We ran DFT-LDA on a sheet of ScGeBiTe4 [R3m] (1 layer) (remark: doubtful) and found that its electron affinity is 3.82 eV.
When rock-salt SnS [Fm-3m, cubic] is calculated with DFT-LDA, the volume is 23.0 Å³ per atom. Experimentally, it has a volume of 24.39 Å³/atom (diffraction).
We ran GGA-PBEsol on a Bi dopant on a Pb site (site 2 of 2) in ordered PbGe2.5Si2.5 [P3m1, trigonal] (1/6 substitution) and found that its lattice constant a is 4.073 Å, its lattice constant c is 20.25 Å, its mean distance from the doped site to its 3 nearest neighbours is 2.623 Å and its change in volume per atom is 0.583 %.
When TiNi3-type ThPd3 [P63/mmc] is calculated with GGA-PBEsol, the formation energy is -0.94 eV per atom. Experiment gives it a formation enthalpy of -344.4 kJ/mol (high-temperature direct synthesis calorimetry).
We ran GGA-PBEsol on ferroelectric orthorhombic ZrO2(100) surface (5.3 Å slab) and found that its electron affinity is 3.61 eV. Measurements on ZrO2 (phase not stated) find an electron affinity of 2.4 eV.
When a neutral Cu vacancy defect in CuO [P4_2/mmc, tetragonal] (O-rich case, periodic cell with 32 atoms) is calculated with GGA-PBEsol, the formation energy is 0.12 eV.
We ran r2SCAN meta-GGA on InGaAl2O6 [R3] (remark: doubtful: it includes the strain energy of another functional's geometry) and found that its energy of mixing from GaAlO3 and InAlO3 in the R32 structure is 4.365 meV/atom.
We ran GGA-PBE on a neutral Cu vacancy defect in CuAl3 [P4/mmm, tetragonal] (32 atoms per supercell) (remark: doubtful) and found that its density of states within about 0.4 eV of the Fermi level is 0.366 states/eV per atom.
We ran GGA-PBEsol on a (110)-oriented film of MnRh (≈8 Å thick, Mn → Re substitution at the outermost Mn sites) and found that its mean distance to the nearest neighbour is 2.576 Å, its height between the outermost atoms is 7.127 Å and its distance from a replaced site to the nearest atom of the rest of the film is 2.575 Å.
When a Bi dopant on a Sn site (next to 3 Si and 1 Sn) in ordered Si0.5Sn0.5 [P3m1, trigonal] (1/12 substitution) is calculated with optB88-vdW, the density of states within about 0.4 eV of the Fermi level is 0.210 states/eV per atom.
We ran PET-OMat-S (machine-learned potential) on a neutral Cd vacancy defect in Cd2ZnS2Se [I-4m2, tetragonal] (relative to the pure elements, supercell of 30 atoms) and found that its formation energy is 2.98 eV.
We ran EAM (force field) on L12 PdPt3 and found that its shear modulus (Hill average) is 64.08 GPa, its Young's modulus (Hill average) is 178.8 GPa, its highest zone-centre vibration of the computed cell is 182.5 cm⁻¹, its energy of mixing from Pd and Pt in the Fm-3m structure is 2.102 meV/atom, its Poisson's ratio (Hill average) is 0.395 and its longitudinal speed of sound in a polycrystal is 4.378 km/s.